First-principles data

In the lab, Ag2S (P21/c) shows a band gap of 1.03 eV. At the DFT-PBEsol level, orthorhombic silver sulfide (Ag₂S) [P2₁2₁2₁, orthorhombic] shows a calculated VBM–CBM gap of 0.00 eV.
As measured, unstrained Ba2ScTaO6 (Fm-3m) has a band gap of 4.66 eV (powder, diffuse reflectance). At the DFT-r2SCAN level, orthorhombic barium scandium tantalum oxide (Ba₂ScTaO₆) [Amm2, orthorhombic] (uniaxially strained by +1% along [010], zero transverse strain) shows a calculated VBM–CBM gap of 2.02 eV.
At the DFT-PBE level, tetragonal ordered Hf₀.₅Zr₀.₅O₂ [P4̄m2, tetragonal] shows a calculated VBM–CBM gap of 4.26 eV.
As measured, unstrained CaTiO3 (Pnma) has a band gap of 3.5 eV (powder). According to DFT-PBEsol, tetragonal CaTiO3 [I4/mcm] (+0.75% uniaxial strain along [100]) has a calculated VBM–CBM gap of 2.31 eV.
As measured, Mg0.25Zn0.75O (alloy, wurtzite, P63mc) has a band gap of 3.8 eV (film, 300 K, optical absorption). According to DFT-PBEsol, trigonal ordered Mg₀.₂₅Zn₀.₇₅O [P3m1, trigonal] has a calculated VBM–CBM gap of 1.11 eV.
At the DFT-PBEsol level, trigonal strontium cadmium arsenide (SrCd₂As₂) [P3̄m1, trigonal] shows a calculated VBM–CBM gap of 0.19 eV.
At the PBE0@PBE level, orthorhombic lanthanum tungsten oxide (La₂WO₆) [Ccce, orthorhombic] shows a calculated VBM–CBM gap of 5.47 eV.
In experiments on unstrained HgGa2S4 (I-4), the band gap is 2.79 eV (indirect). According to DFT-PBEsol, orthorhombic mercury thiogallate (HgGa₂S₄) [Ama2, orthorhombic] ((001)-plane biaxial strain: +2.4%, cell clamped out of plane) has a calculated VBM–CBM gap of 0.56 eV.
According to TPSS, monoclinic HfSiC₂ [Cm, monoclinic] has a calculated VBM–CBM gap of 0.80 eV.
When InAs (wurtzite, P63mc) is measured, the band gap is 0.44 eV (nanostructure, 300 K, polarized photocurrent spectroscopy). At the HSEsol level, wurtzite indium arsenide shows a calculated VBM–CBM gap of 0.37 eV.
At the DFT (LDA) level, TlPbI2Br [Pmmm] shows a calculated VBM–CBM gap of 0.64 eV.
At the PBE+D3(BJ) level, tetragonal calcium bismuth tantalum oxide (Ca₃BiTaO₇) [I4mm, tetragonal] (at 2 gigapascals) shows a calculated VBM–CBM gap of 0.00 eV.
According to PW91, cubic perovskite cesium cadmium fluoride [Pm3̄m, cubic] (under biaxial strain of -0.8% in the (001) plane) has a calculated VBM–CBM gap of 3.38 eV.
In experiments on HfS2 (P-3m1), the band gap is 1.96 eV (n-type). According to GW (G0W0@PBE), 1T-hafnium disulfide [P3̄m1, trigonal] ((0001)-plane biaxial strain: +3%, cell clamped out of plane) has a calculated VBM–CBM gap of 2.10 eV.
According to rSCAN, monoclinic ferrous chloride (FeCl₂) [C2/m, monoclinic] (under biaxial strain of +3% in the (001) plane) (remark: not the ground state; doubtful: the cells may be in different spin or electronic states, so their differences needn't come from the stated change) has a calculated VBM–CBM gap of 0.00 eV.
According to PBE0@PBE, K3B2Nb3O12 [P31m] (+2.4% biaxial strain in the (0001) plane) has a calculated VBM–CBM gap of 4.64 eV.
At the DFT-HSE06 level, rhombohedral strontium scandium hafnium oxide (SrSc₂HfO₆) [R32, rhombohedral] shows a calculated VBM–CBM gap of 4.47 eV.
According to DFT-PBEsol, tetragonal ruthenium cobalt platinum silicide (RuCo₂Pt₂Si₁₀) [I4mm, tetragonal] (at 12 gigapascals) has a calculated VBM–CBM gap of 0.00 eV.
At the HSE06@PBE level, rhombohedral H₂HfMoO₆ [R3̄, rhombohedral] shows a calculated VBM–CBM gap of 3.16 eV.
According to DFT-r2SCAN, a 2D sheet of SnSiTe has a calculated VBM–CBM gap of 0.00 eV.
When unstrained InGaO3 (β-Ga2O3 type, C2/m) is measured, the band gap is 3.3 eV (approximate). At the HSE03 level, monoclinic indium gallium oxide (InGaO₃) [Cm, monoclinic] (ε_[010] = -1.2%, uniaxial) shows a calculated VBM–CBM gap of 2.54 eV.
At the HSEsol level, ZrCoAs [F-43m] shows a calculated VBM–CBM gap of 1.83 eV.
In experiments on In0.5Ga0.5N (alloy, wurtzite, P63mc), the band gap is 1.75 eV (film, 295 K, optical absorption). According to HSE06@PBE, trigonal ordered In₀.₅Ga₀.₅N [P3m1, trigonal] has a calculated VBM–CBM gap of 1.35 eV.
At the GW (G0W0@PBE) level, cubic mercuric fluoride (HgF₂) [Fm3̄m, cubic] (at 5 gigapascals) shows a calculated VBM–CBM gap of 2.65 eV.
In the lab, MnLaAsO (tetragonal, P4/nmm) at ambient pressure shows a band gap of 1.07 eV (ceramic, DC resistivity). At the DFT-HSE06 level, ZrCuSiAs-type MnLaAsO (at 4 gigapascals) shows a calculated VBM–CBM gap of 1.71 eV.
According to PBE+D3(BJ), Cu2PI [P-6m2] has a calculated VBM–CBM gap of 0.00 eV.
According to revPBE+D3, trigonal ordered ZnS₀.₅Se₀.₅ [P3m1, trigonal] (under biaxial strain of +3% in the (0001) plane) has a calculated VBM–CBM gap of 1.66 eV.
In experiments on unstrained V3Pt (A15, Pm-3n), the band gap is 0 eV (a metal, no gap). At the DFT-PBE level, cubic V₃Pt intermetallic [Pm3̄n, cubic] (cell parameters taken from Ti₃Pt) shows a calculated VBM–CBM gap of 0.00 eV.
At the HSEsol level, tetragonal yttrium tantalum sulfide (YTaS₄) [P4̄m2, tetragonal] (remark: doubtful: the step to a band edge, which was taken from another method's bands, may not hold here) shows a calculated VBM–CBM gap of 0.25 eV.
At the DFT-r2SCAN level, Li2PtGa [F-43m] (+3% biaxial strain in the (110) plane) shows a calculated VBM–CBM gap of 0.00 eV.
According to optB86b-vdW, monoclinic Sn₄Pb₂S₃Se₃ [Pm, monoclinic] has a calculated VBM–CBM gap of 0.00 eV.
As measured, Al0.5In0.5N (alloy, wurtzite, P63mc) has an optical gap of 2.56 eV (film, sputtered on sapphire, degenerate n-type 10^20-10^21 cm-3, Burstein-Moss shifted). According to DFT (LDA), InAlN2 [P3m1] (at 10 GPa) has a calculated VBM–CBM gap of 1.18 eV.